Simulation summary

We ran vdW-DF-cx on Li2BaTa2O7 [#139] ([110] axis strained uniaxially by -0.75%) and found that its calculated smallest direct gap is 2.487 eV. When In3AlN4 [#8] is calculated with HSE06@PBE, the calculated smallest direct gap is 1.374 eV. We ran DFT-HSE06 on cubic Cs3AlF6 [#225] ([111] axis strained uniaxially by +2%) and found that its calculated smallest direct gap is 8.718 eV. We ran DFT-PBEsol on wurtzite AlAs [P63mc] and found that its calculated smallest direct gap is 1.704 eV. Experimentally, AlAs (F-43m) has a smallest direct gap of 3.0 eV (298 K). We ran B3LYP on HfSSe [#164] and found that its calculated smallest direct gap is 2.090 eV. We ran PBE0@PBE on PbZnSSe [#156] ([1-100] axis strained uniaxially by +1.5%) (remark: doubtful: the step to a band edge, which was taken from another method's bands, may not hold here) and found that its calculated smallest direct gap is 0.980 eV. When 3C-SiC (+2% biaxial (111) strain at constant perpendicular cell length) is calculated with DFT-PBEsol, the calculated smallest direct gap is 4.276 eV. In experiments on unstrained SiC (3C, F-43m), the smallest direct gap is 5.8 eV (X5v-X1c critical point transition, assigned with band calculation, reflectivity). When CeO2 [P42/mnm] is calculated with PBE+D3(BJ), the calculated smallest direct gap is 2.192 eV. In experiments on CeO2 (cubic fluorite, Fm-3m), the smallest direct gap is 3.27 eV (powder, UV-vis absorption). When WMoS4 [#187] is calculated with rev-vdW-DF2, the calculated smallest direct gap is 1.512 eV. Measurements on WMoS4 (alloy, P63/mmc) find a smallest direct gap of 1.92 eV (80 K, reflectance). When CdZn5STe5 [#156] is calculated with HSEsol, the calculated smallest direct gap is 0.999 eV. We ran DFT (LDA) on HfZrSe4 [#12] (+1% (100) biaxial strain) (remark: doubtful: the gap is so narrow that the bands may be crossed or inverted) and found that its calculated smallest direct gap is 0.065 eV. We ran DFT-PBE on ScAlO3 [#155] (-2% (0001) biaxial strain) and found that its calculated smallest direct gap is 4.588 eV. When α-cristobalite SiO2 [P41212] (at 8 GPa) is calculated with DFT-PBEsol, the calculated smallest direct gap is 5.790 eV. When SiO2 (P42/mnm) at ambient pressure is measured, the optical gap is 8.75 eV (single crystal, 290 K, optical absorption threshold). When ZrMoO5 [Pm] (+2% biaxial strain in the (010) plane) is calculated with PBE0@PBE, the calculated smallest direct gap is 3.872 eV. When a freestanding sheet of GeSb2STe3 (in-plane uniaxial ε = +3%, ⊥ shortest lattice translation) is calculated with GLLB-SC, the calculated smallest direct gap is 0.681 eV. When Ruddlesden–Popper Ba3Zr2O7 (sheared by +1.5% between the [110] and [001] axes) is calculated with DFT-PBEsol, the calculated smallest direct gap is 3.215 eV. When In2GeSiO7 [#8] is calculated with HSE06@PBE, the calculated smallest direct gap is 3.947 eV. We ran GLLB-SC on MgZnO2 [#8] and found that its calculated smallest direct gap is 4.261 eV. As measured, MgZnO2 (alloy, P63mc) has a band gap of 4.5 eV (film). When Ga3AlO6 [#8] is calculated with HSE06@PBE, the calculated smallest direct gap is 4.536 eV. In the lab, Al0.5Ga1.5O3 (alloy, monoclinic beta, C2/m) shows a band gap of 5.15 eV (film, XPS energy loss onset). When Ta2O5 [#139] (P = 2.5 GPa) is calculated with DFT-PBEsol, the calculated smallest direct gap is 1.711 eV. Experimentally, Ta2O5 (Amm2) at ambient pressure has a band gap of 4.0 eV (powder, diffuse reflectance). When HfZr3Se8 [P-3m1] (+1.5% biaxial strain in the (0001) plane, other dimensions held) is calculated with HSEsol, the calculated smallest direct gap is 0.844 eV. When Ti3SiO8 [R-3] is calculated with DFT-HSE06, the calculated smallest direct gap is 3.584 eV. When berthierite (FeSb2S4) [#62] (+1.2% (001) biaxial strain) is calculated with DFT-PBEsol, the calculated smallest direct gap is 0.426 eV. We ran GW (G0W0 from PBE) on zinc-blende AlSb (+1% strain along [111], no Poisson relaxation) and found that its calculated smallest direct gap is 2.163 eV. In the lab, unstrained AlSb (F-43m) shows a smallest direct gap of 2.3 eV (300 K).